First-principles data

crystal & space group & method & remark & result & experiment \\
\hline
Hg$_{2}$CdSe$_{3}$ & Cc & HSE06 & - & computed direct gap E$_{g}$^dir 0.38 eV & - \\
Sb(BF$_{4}$)F$_{4}$ & Cmcm & HSE06 & - & computed direct gap E$_{g}$^dir 7.03 eV & - \\
Mg$_{3}$WO$_{6}$ & R3 & HSE06 & - & computed direct gap E$_{g}$^dir 5.01 eV & - \\
HgIn2Se3 & C2/m & HSE06 & - & computed direct gap E$_{g}$^dir 1.95 eV; computed E$_{g}$^SOC 1.83 eV & - \\
Ag$_{8}$Zn$_{3}$Sc$_{4}$TiF$_{28}$ & Pm & HSE06 & - & computed direct gap E$_{g}$^dir 1.10 eV & - \\
Ag3AsS4 & Pmn21 & HSE06 & - & computed direct gap E$_{g}$^dir 1.73 eV; computed E$_{g}$^SOC 1.70 eV & - \\
Ba2InTaO6 & Fm-3m & HSE06 & - & computed direct gap E$_{g}$^dir 5.93 eV; computed E$_{g}$^SOC 5.83 eV & - \\
CaCrF$_{6}$ & R$\bar{3}$ & r2SCAN+U & - & computed direct gap E$_{g}$^dir 1.26 eV & - \\
Bi$_{3}$AsTe$_{6}$ & R3m & HSE06 & - & computed direct gap E$_{g}$^dir 0.50 eV; computed E$_{g}$^SOC 0.00 eV & - \\
CuGa$_{2}$AsTe$_{2}$ & I$\bar{4}$m2 & HSE06 & - & computed direct gap E$_{g}$^dir 0.94 eV; computed E$_{g}$^SOC 0.75 eV & - \\
Zr3SnO8 & P1 & HSE06 & - & computed direct gap E$_{g}$^dir 5.14 eV & - \\
NiSiO$_{3}$ & C2/c & HSE06 & - & computed direct gap E$_{g}$^dir 4.93 eV & - \\
TiO$_{2}$-II & - & HSE06 & - & computed direct gap E$_{g}$^dir 4.27 eV & TiO2 (anatase, I41/amd): smallest direct gap 3.5 eV \\
SrCaSn & Pnma & HSE06+D3 & - & computed direct gap E$_{g}$^dir 0.55 eV; computed E$_{g}$^SOC 0.51 eV; theoretical density 4.14 g/cm^3; energy relative to competing phases -35 meV per atom & - \\
RbFeBP$_{2}$O$_{8}$(OH) & P2$_{1}$/c & r2SCAN+U & - & computed direct gap E$_{g}$^dir 3.06 eV; computed E$_{g}$^SOC 3.05 eV & - \\
perovskite CaZrS3 & Pnma & HSE06 & - & computed direct gap E$_{g}$^dir 2.03 eV; computed E$_{g}$^SOC 2.01 eV & - \\
Cu$_{3}$ScSe$_{3}$ & R$\bar{3}$ & HSE06 & - & computed direct gap E$_{g}$^dir 1.83 eV; computed E$_{g}$^SOC 1.54 eV & - \\
AgZn$_{2}$GaS$_{4}$ & I$\bar{4}$2m & r2SCANh & - & computed direct gap E$_{g}$^dir 2.71 eV; computed E$_{g}$^SOC 2.70 eV; theoretical density 4.42 g/cm^3; energy relative to competing phases 10 meV per atom & - \\
Cu$_{2}$CdSiSe$_{4}$ & Pmn2$_{1}$ & HSE06 & - & computed direct gap E$_{g}$^dir 1.58 eV; theoretical density 5.32 g/cm^3; energy relative to competing phases -23 meV per atom & - \\
erniggliite (Tl$_{2}$SnAs$_{2}$S$_{6}$) & - & HSE06 & - & computed direct gap E$_{g}$^dir 1.80 eV; computed E$_{g}$^SOC 1.64 eV & band gap 1.68 eV (powder, diffuse reflectance) \\
Pb$_{3}$(SeO$_{3}$)$_{2}$I$_{2}$ & C2/c & HSE06 & - & computed direct gap E$_{g}$^dir 3.67 eV; computed E$_{g}$^SOC 3.15 eV & - \\
Na$_{2}$GaBO$_{4}$ & I$\bar{4}$ & HSE06 & - & computed direct gap E$_{g}$^dir 5.88 eV & - \\
SmBi3O6 & R3 & HSE06 & 4f levels left out & computed direct gap E$_{g}$^dir 3.53 eV; computed E$_{g}$^SOC 2.98 eV & - \\
pyrochlore-type La$_{2}$Zr$_{2}$O$_{7}$ & - & HSE06 & - & computed direct gap E$_{g}$^dir 5.60 eV; computed E$_{g}$^SOC 5.57 eV & - \\